DFT results

Compound  Symmetry  Case  Method  Remark  Calculated band gap [eV]  measured
WSe2  -  sheet  GLLB-SC  -  2.3  -
Cu6Zn  R-3m, no. 166  -1.5% biaxial strain in the (0001) plane  DFT-PBEsol  -  0.0  -
SnSSe  -  freestanding sheet, +2% biaxial strain in its plane  HSE06@PBE  -  1.8  -
GaAl3O6  Cm, no. 8  +0.75% biaxial strain in the (001) plane  DFT-PBEsol  -  3.7  GaAl3O6 (alloy, R-3c): band gap = 7.88 eV (film, XPS energy-loss onset)
CsCl-type CsAu  -  +1% uniaxial strain along [110]  B3LYP  -  2.0  unstrained CsAu (Pm-3m): optical gap = 2.5 eV (strong excitonic absorption threshold, weaker absorption at lower energies, optical absorption)
InCu3O2  P2, no. 3  +3.6% biaxial strain in the (001) plane, other dimensions held  B3LYP  -  1.3  -
wurtzite GaP  P63mc  -  GW (G0W0 from PBE)  -  1.9  GaP (P63mc): band gap = 2.19 eV (nanostructure, film, 10 K, photoluminescence excitation)
AuScSn2O6  Pmm2  at 10 GPa  LDA (VWN)  doubtful: the gap is so narrow that the bands may be crossed or inverted  0.1  -
Pb4Sb2S5Te2  R-3m, no. 166  -  DFT-HSE06  -  0.6  -
Mg3P2  Pn-3m  -  DFT (LDA)  -  1.0  Mg3P2 (Ia-3): band gap = 1.6 eV (approximate value)
Th3Tl5  Cmcm  -0.5% biaxial strain in the (001) plane  DFT-r2SCAN  -  0.0  -
TaNb2CN2  P3m1, no. 156  +1.5% biaxial strain in the (0001) plane  r2SCAN+rVV10  -  0.0  -